Computed values

optB88-vdW predicts that As1 Ba1 Cd1 F1 (P4/nmm) has a cell volume per atom of 24.2 Å3/atom. SevenNet-l3i5 (machine-learned potential) gives Ca1 Mn2 Sb2 (P-3m1) (at 4 gigapascals) a cell volume per atom of 21.1 Å3/atom. DFT-PBEsol gives C1 Si7 (P-43m) (-3% biaxial strain parallel to (001)) a cell volume per atom of 16.5 Å3/atom. PBE+D3(BJ) gives Ge3 Si2 Sn3 (Pmm2) (+2% [010] uniaxial strain) a cell volume per atom of 27.2 Å3/atom. DFT-r2SCAN predicts that Al1 As8 In7 (Pmm2) (+3% biaxial strain parallel to (001)) has a cell volume per atom of 28.4 Å3/atom. PBE+D3 predicts that Cs2BaPbCl6 (P4/mmm) (at 6 GPa) has a cell volume per atom of 33.3 Å3/atom. DFT-PBEsol gives Bi3 Ga2 In1 (P3m1) (-0.8% biaxial strain parallel to (0001)) a cell volume per atom of 33.4 Å3/atom. PET-OMAD-S (machine-learned potential) predicts that N4 Ta1 W3 (Amm2) (+1% biaxial strain parallel to (001)) has a cell volume per atom of 10.4 Å3/atom. rev-vdW-DF2 predicts that Mo1 S4 W1 (P-3m1) has a cell volume per atom of 17.9 Å3/atom. r²SCAN+rVV10 predicts that La1 Li1 O4 V1 (P4/nmm) (magnetic moments reversed on every other (100) plane) has a cell volume per atom of 11.5 Å3/atom. CHGNet 0.3.0 (machine-learned potential) predicts that Cd1 Mg1 S2 (P3m1) has a cell volume per atom of 24.7 Å3/atom. GFN1-xTB (tight binding) predicts that BC8 elemental tin has a cell volume per atom of 30.0 Å3/atom. Experiment gives Sn (I41/amd) a volume of 27.05 Å³/atom (diffraction). SevenNet-l3i5 (machine-learned potential) gives orthorhombic tritantalum pentanitride a cell volume per atom of 13.0 Å3/atom. As measured, it has a volume of 12.73 Å³/atom (diffraction). DFT-PBE gives NiCO3 (R-3c) (no spin) a cell volume per atom of 9.1 Å3/atom. Experimentally, NiCO3 (R-3c) has a volume of 8.98 Å³/atom (diffraction). DFT (LDA) predicts that SnGe3Se3Te (Pm) has a cell volume per atom of 23.9 Å3/atom. MACE-MPA-0 (machine-learned potential) gives Mg1 O2 Zn1 (Ima2) a cell volume per atom of 12.3 Å3/atom. MACE-MPA-0 (machine-learned potential) gives Al2 La1 O6 Y1 (R32) (-0.8% biaxial strain parallel to (0001)) a cell volume per atom of 10.7 Å3/atom. PBE+U predicts that B4 Eu1 Pd4 (P4$_2$/n) has a cell volume per atom of 13.6 Å3/atom. PET-OMat-S+D3(BJ) (machine-learned potential) predicts that Al1 In1 N2 (P3m1) has a cell volume per atom of 13.0 Å3/atom. DFT-PBEsol gives PbSrHfNbO6 (F-43m) (-1.5% biaxial strain in the (001) plane) a cell volume per atom of 13.1 Å3/atom. DFT-PBE gives Mo1 Ti1 (R-3m) (at 6 gigapascals) a cell volume per atom of 15.8 Å3/atom. MACE-MPA-0 (machine-learned potential) predicts that cubic strontium titanium trioxide (Pm-3m) (Pm-3m starting model) has a cell volume per atom of 12.3 Å3/atom. In experiments on it, the volume is 11.91 Å³/atom (diffraction). DFT-r2SCAN gives Al1 Si3 Ti4 (Pm) a cell volume per atom of 15.3 Å3/atom. DFT-PBE predicts that fluorite-type platinum dialuminide (Fm-3m) has a cell volume per atom of 17.5 Å3/atom. When it is measured, the volume is 17.20 Å³/atom (diffraction). DFT-PBEsol predicts that O10 Sb1 Ta3 (P4mm) has a cell volume per atom of 18.7 Å3/atom. DFT-PBE predicts that InScN2 (P3m1) has a cell volume per atom of 15.5 Å3/atom. PET-OMAD-S (machine-learned potential) predicts that Ge3 Si1 (P-3m1) has a cell volume per atom of 22.0 Å3/atom. r²SCAN+rVV10 predicts that Mo1 O9 W2 (Cmmm) (+1.5% [001] uniaxial strain) has a cell volume per atom of 15.0 Å3/atom. PET-MAD-S 1.6 (machine-learned potential) gives Ge2 Y1 (P6/mmm) a cell volume per atom of 21.4 Å3/atom. DFT-PBEsol gives TiNbO4 (Pmma) (-2.25% uniaxial strain along [010]) a cell volume per atom of 17.9 Å3/atom. DFT-PBEsol predicts that Cd3 S4 Sn1 (Pm-3m) has a cell volume per atom of 20.4 Å3/atom. DFT-PBE predicts that CoNi2B3 (Cmcm) has a cell volume per atom of 8.0 Å3/atom.